Simulation summary

Task: estimate the r2SCAN+U+rVV10 result for hexagonal Mo₂K₃Br₉ (P6₃/m).
Answer: average Bader volume of K 23.3 Å3, average Bader volume of Mo 15.0 Å3 and average Bader volume of Br 37.5 Å3

Q: What does r2SCAN+U give for monoclinic nickel tungsten oxide (NiWO₄) (C2/m)?
A: The B0 is 146 GPa.
Measurements on NiWO4 (monoclinic wolframite, P2/c) find a bulk modulus of 137 GPa (powder, high-pressure synchrotron XRD).

Q: What does r2SCAN+U give for rhombohedral CeAlB₂O₆ (R3̄)?
A: The E_above_hull is 7 meV per atom and the D_calc is 4.54 g/cm3.

Q: What does r²SCAN give for orthorhombic PdHf₃Sb₇ (Pnma)?
A: The density of states at the Fermi level with spin-orbit coupling is 0.28 per eV per atom.

Task: estimate the r²SCAN result for Ir3Ga2S2 (R-3m).
Answer: N_5d(EF) of Ir in states/(eV·Ir atom) 0.65, N_4s(EF) of Ga in states/(eV·Ga atom) 0.15, N_4p(EF) of Ga in states/(eV·Ga atom) 0.35 and N_3p(EF) of S in states/(eV·S atom) 0.18

Task: estimate the HSE06 result for hexagonal SnCuSm₃S₇ (P6₃) (remark: 4f levels left out).
Answer: calculated minimum direct energy gap 2.66 eV, calculated energy gap including spin-orbit interaction 2.64 eV and calculated lowest direct energy gap with spin–orbit effects 2.64 eV

Q: What does r²SCAN give for cubic CoFeMn₂ (F4̄3m)?
A: The real part ε1 of the complex permittivity for 633 nm light is 8.8 and the imaginary part of the dielectric function at 633 nm is 23.

Q: What does r²SCAN give for YZrPb (P4/nmm)?
A: The Zr-projected spin moment magnitude from a calculation with spin-orbit coupling is 0.25 μB.

Q: What does r²SCAN give for Na5VO4F2 (Amm2)?
A: The mh* (∥ b) is 1.6 m_e and the hole effective mass along the c axis is 8.9 m_e.

Q: What does r2SCAN+rVV10 give for rhombohedral Sn₂CaN₂ (R3̄m)?
A: The Vzz(N) is -1.74 ×10²¹ V/m², the (Vxx − Vyy)/Vzz at the N site is 0.00, the N NQCC (absolute value) is 0.858 MHz and the highest NQR transition frequency for N is 0.643 MHz.

Task: estimate the r²SCAN result for orthorhombic AuTa₃N (Cmcm).
Answer: L* (CIELAB colour) 77, colour parameter a* 2, CIELAB b* (+ yellow, − blue) 0.00 and colour coordinate C* (CIELAB) 2

Task: estimate the r2SCAN+rVV10 result for C20H16Cl2O4 (P-1).
Answer: shortest C–H distance 1.08 angstrom, shortest C–O distance 1.22 angstrom, smallest carbon–carbon separation d_min 1.35 angstrom and shortest C–Cl distance 1.75 angstrom

Task: estimate the r2SCAN+U result for monoclinic Be₂CuF₆ (C2/c).
Answer: mean Bader effective charge QB of Cu 1.48 e, mean Bader effective charge QB of Be 1.79 e and mean Bader effective charge QB of F -0.84 e

Q: What does r²SCAN give for EuPtSb (Pnma)?
A: The shortest Pt–Sb distance is 2.71 angstrom and the shortest Eu–Pt distance is 3.17 angstrom.

Q: What does r2SCAN+rVV10 give for triclinic C₁₈H₁₈AuN₆NaO₂S₆ (P1̄)?
A: The conduction-band effective mass is 10.00 m_e.

Q: What does r²SCAN give for rhombohedral CrNa₃H₆ (R3̄)?
A: The electron effective mass in the ab plane is 0.90 m_e and the conduction-band effective mass along c is 1.1 m_e.